Simulation summary

## stannic sulfide (001) surface in #227, 7.8 Å thick layer
HSE06@PBE results
E_vac − E_CBM: 4.66 eV
expt.: SnS2 (2H polytype, hexagonal layered, P-3m1): electron affinity = 4.16 eV (single crystal, (001) face, 300 K, IPES and XPS secondary electron cut-off)

## NaCl-type thallium monobromide (110) surface, 13.9 Å thick layer
DFT (PBEsol) results
E_vac − E_CBM: 2.96 eV

## Ta2O5 in Cmmm, (010) surface, 13.0 Å film
PBE0@PBE results
E_vac − E_CBM: 3.76 eV
expt.: Ta2O5 (phase not stated): electron affinity = 3.2 eV

## layered hexagonal aluminium nitride (11-20) surface in #194, 6.6 Å thick layer
DFT (PBE) results
E_vac − E_CBM: 2.91 eV
expt.: AlN (wurtzite, P63mc): electron affinity = 1.9 eV (298 K)

## SrMg2Bi2 (11-20) surface in #164, 9.6 Å thick layer
DFT (PBE) results
E_vac − E_CBM: 3.32 eV

## ordered Sn0.25Ge0.75Se0.5Te0.5 (010) surface in #8, 10.3 Å thick layer
DFT-LDA results
E_vac − E_CBM: 4.29 eV

## ordered CdS0.5Te0.5 (11-20) surface in #160, 8.9 Å thick layer
DFT (PBEsol) results
E_vac − E_CBM: 4.27 eV

## diamond (carbon), (111) surface, 22.6 Å film with H-terminated surfaces
r2SCAN meta-GGA results
E_vac − E_CBM: 0.43 eV

## Ga2AlP2As (11-20) surface in #156, 7.9 Å thick layer
HSE06@PBE results
E_vac − E_CBM: 3.86 eV

## CuInSeS (010) surface in #9, 8.0 Å thick layer
DFT (PBEsol) results
E_vac − E_CBM: 4.39 eV

## cubic strontium difluoride (111) surface, 9.9 Å thick layer
DFT (PBEsol) results
E_vac − E_CBM: 1.27 eV

## Janus SnSSe in P3m1, sheet, 2 layers
HSE06@PBE results
remark: doubtful
E_vac − E_CBM: 5.36 eV

## ordered Sn0.5Ge0.5O2 (100) surface in #65, 9.7 Å thick layer
HSE06@PBE results
E_vac − E_CBM: 6.98 eV

## NaAgO (110) surface in #216, 8.1 Å thick layer
PBE+D3(BJ) results
E_vac − E_CBM: 3.39 eV

## cubic lanthanum oxide fluoride (110) surface in #216, 6.1 Å thick layer
DFT (PBE) results
E_vac − E_CBM: 1.13 eV

## ordered SrHf0.5Ti0.5O3 (100) surface in #87, 5.7 Å thick layer
PBE+U results
E_vac − E_CBM: 1.15 eV

## wurtzite AlAs in P63mc, (11-20) surface, 4.0 Å film
PBE0@PBE results
E_vac − E_CBM: 3.10 eV
expt.: AlAs (F-43m): electron affinity = 3.5 eV (300 K)

## ordered Zr0.5Ti0.5O2 (010) surface in #18, 5.1 Å thick layer
DFT (PBE) results
E_vac − E_CBM: 3.80 eV

## rhombohedral Sb2Se3 in R-3m, sheet, 2 layers
HSE06 hybrid DFT results
E_vac − E_CBM: 4.84 eV
expt.: Sb2Se3 (Pnma): electron affinity = 4.15 eV

## CsNC (010) surface in #38, 11.5 Å thick layer
DFT-LDA results
E_vac − E_CBM: 1.70 eV

## ordered Cs0.5Rb0.5LuSe2 (010) surface in #12, 10.4 Å thick layer
DFT (PBE) results
E_vac − E_CBM: 2.22 eV

## Pb3SnO4 in #25, isolated sheet, number of layers: 1
DFT-LDA results
remark: doubtful
E_vac − E_CBM: 2.68 eV

## bismuth oxysulphide (100) surface in #139, 7.6 Å thick layer
DFT (PBEsol) results
E_vac − E_CBM: 3.35 eV

## BiInSb2Te6 in #8, isolated sheet, 2-layer slab
PBE+D3(BJ) results
remark: doubtful
E_vac − E_CBM: 4.81 eV

## ordered Mg0.75Zn0.25O (110) surface in #123, 10.7 Å thick layer
PBE+D3(BJ) results
E_vac − E_CBM: 2.23 eV

## GaAlN2 in P3m1, (11-20) surface, 4.7 Å film
DFT (PBE) results
E_vac − E_CBM: 3.80 eV

## ferroelectric lithium metaniobate (11-20) surface in #161, 5.1 Å thick layer
DFT (PBE) results
E_vac − E_CBM: 2.67 eV
expt.: LiNbO3 (R3c): electron affinity = 1.5 eV

## MgZn2Te3 in P3m1, (11-20) surface, 4.4 Å film
DFT (PBEsol) results
E_vac − E_CBM: 3.04 eV

## ordered In0.5Ga0.5Se in #8, isolated sheet, 2-layer slab
HSE06@PBE results
E_vac − E_CBM: 4.10 eV

## zinc-blende cadmium(II) selenide (110) surface in #216, 12.9 Å thick layer
DFT (PBEsol) results
E_vac − E_CBM: 4.58 eV
expt.: CdSe (P63mc): electron affinity = 4.95 eV (approximate value)

## Si2CGe in Pmn21, (100) surface, 8.4 Å film
DFT (PBEsol) results
E_vac − E_CBM: 4.51 eV

## diamond-cubic germanium (001) surface in #227, 5.7 Å film with H-terminated surfaces
revPBE+D3(BJ) results
E_vac − E_CBM: 2.97 eV